Calculated properties

Q: What does CHGNet 0.3.0 (machine-learned potential) give for cubic ZnSe [F-43m, No. 216] (keeping the ZnS lattice) (remark: without LO-TO splitting)?
A: The top optical phonon is 224 cm⁻¹.
Measurements on unstrained ZnSe (zincblende, F-43m) find a highest zone-centre phonon of 207 cm⁻¹ (Raman scattering).